PbSi3C2Ge2 [P3m1] / DFT-LDA / ΔE_f: 0.21 eV atom⁻¹
MoWSe2Te2 [P3m1] / DFT (PBE) (remark: doubtful: it includes the strain energy of another functional's geometry) / ΔE_f: -0.29 eV atom⁻¹
ScLaO3 [I4/mcm] / PW91 / ΔE_f: -3.71 eV atom⁻¹
PbGe2S3 [P-3m1] / DFT (r2SCAN) / ΔE_f: -0.31 eV atom⁻¹
ordered Si0.5Ge0.5 [Cm] / PW91 (remark: doubtful: it includes the strain energy of another functional's geometry) / ΔE_f: 0.02 eV atom⁻¹
GeSi4C4Sn [Imm2] / DFT (r2SCAN) (remark: doubtful: it includes the strain energy of another functional's geometry) / ΔE_f: 0.05 eV atom⁻¹
GaAl2P2As [P3m1] / PBE+D3(BJ) (remark: doubtful: it includes the strain energy of another functional's geometry) / ΔE_f: -0.47 eV atom⁻¹
Th2Ge [I4/mcm] / r2SCAN+SOC / ΔE_f: -0.65 eV atom⁻¹
NaNdBiI [P4/mmm] / r2SCAN+rVV10 (remark: doubtful: it includes the strain energy of another functional's geometry) / ΔE_f: -1.24 eV atom⁻¹
VTaO4 [P-4m2] / DFT (r2SCAN) / ΔE_f: -2.83 eV atom⁻¹
NbKO3 [C2/m] / vdW-DF-C09 (remark: doubtful: it includes the strain energy of another functional's geometry) / ΔE_f: -2.71 eV atom⁻¹ [lab value: NbKO3 (orthorhombic perovskite, Amm2): formation enthalpy -1336 kJ/mol (powder, 298 K, oxide melt solution calorimetry with thermochemical cycle)]
Nb2C [Fd-3m] / SevenNet-0 (machine-learned potential) / ΔE_f: -0.52 eV atom⁻¹ [lab value: Nb2C (β): formation enthalpy -195 kJ/mol (298.15 K)]
Li2As3 [C2/m] / PBE+D3(BJ) / ΔE_f: -0.24 eV atom⁻¹
SbBP2 [P3m1] / DFT (r2SCAN) / ΔE_f: 0.22 eV atom⁻¹
W4Ti [C2/m] / PET-OMat-S (machine-learned potential) / ΔE_f: -0.07 eV atom⁻¹
montroydite (HgO) [Pnma] / PBE+D3(BJ) / ΔE_f: -0.34 eV atom⁻¹ [lab value: formation enthalpy -90.8 kJ/mol (red, 298.15 K)]
NbTaO5 [P1], ordered P1 structure with 33% unlike-atom pairs / optB88-vdW / ΔE_f: -3.11 eV atom⁻¹
Ge2In2O5 [P-3m1] / r2SCAN+rVV10 / ΔE_f: -1.17 eV atom⁻¹
YLaO3 [P3m1] / DFT (PBEsol) / ΔE_f: -3.52 eV atom⁻¹
Si6Ge5Sn [Cm] / DFT (PBE) / ΔE_f: 0.05 eV atom⁻¹
cubic ZnSe / DFT (PBE) / ΔE_f: -0.71 eV atom⁻¹ [lab value: formation enthalpy -163 kJ/mol (298 K)]
AlFe3Sm6Mg2 [P63cm] / DFT (PBE) / ΔE_f: 0.06 eV atom⁻¹
Ga4AsSb2P [Pm] / DFT (r2SCAN) / ΔE_f: -0.29 eV atom⁻¹
α-PbO [P4/nmm] / rev-vdW-DF2 / ΔE_f: -1.24 eV atom⁻¹ [lab value: formation enthalpy -52.4 kcal/mol, or -1.136 eV/atom (red, II)]
Al2AsSb [P-4m2] / DFT (PBE) / ΔE_f: -0.30 eV atom⁻¹
CuIrGe2 [Pnnm] / DFT (PBEsol) / ΔE_f: -0.18 eV atom⁻¹
MoTaP2Cl2 [P-6m2] / PBE+D3(BJ) / ΔE_f: -0.44 eV atom⁻¹
SrHgN [P42/mmc] / TPSS (remark: doubtful: it includes the strain energy of another functional's geometry) / ΔE_f: -0.08 eV atom⁻¹
SnRuPb2O6 [I4/m] / SCAN (remark: doubtful: it includes the strain energy of another functional's geometry) / ΔE_f: -1.32 eV atom⁻¹
FeAgK2H6 [P4/mmm] / DFT (PBE) / ΔE_f: 0.03 eV atom⁻¹
MnCuCsF6 [C2/c] / PBE+U / ΔE_f: -2.59 eV atom⁻¹
ordered Hf0.5Ti0.5Se2 [P21/m] / MACE-MPA-0 (machine-learned potential) / ΔE_f: -1.09 eV atom⁻¹